Computed values

- ScHfRuCo [F4̄3m]: r2SCAN+rVV10 volume 16 Å³/atom
- NaTaO₃ (sodium tantalate) [R3c]: MACE-MPA-0 (machine-learned potential) volume 12 Å³/atom; vs measured: NaTaO3 (Pnma): volume 11.74 Å³/atom (diffraction)
- Mn₅Te₆ [R3̄]: DFT (LDA) volume 22 Å³/atom
- Ta₈Ru [I4/mmm]: MACE-MPA-0 (machine-learned potential) volume 18 Å³/atom
- Ba₆PtNi [P3̄1c]: DFT-PBEsol volume 45 Å³/atom
- ordered Rb₁.₅KLi₀.₅Bi [R3̄m]: DFT (r2SCAN) volume 42 Å³/atom
- Sc₂Cu₂Bi [P4/mbm]: DFT (r2SCAN) volume 19 Å³/atom
- WMo₂Co₂ [I4mm]: PET-OMat-S (machine-learned potential) volume 14 Å³/atom
- ordered Hf₂.₅Zr₀.₅ZnP [Cm]: DFT-PBEsol volume 19 Å³/atom
- PrRuSi₂ [P2₁/m]: SevenNet-0 (machine-learned potential) volume 19 Å³/atom; vs measured: volume 18.32 Å³/atom (diffraction)
- Ta₃SiGe₄ [P4̄3m]: PET-OMat-S (machine-learned potential) volume 25 Å³/atom
- SrCa3Y2O6 [Cm]: DFT (r2SCAN) volume 14 Å³/atom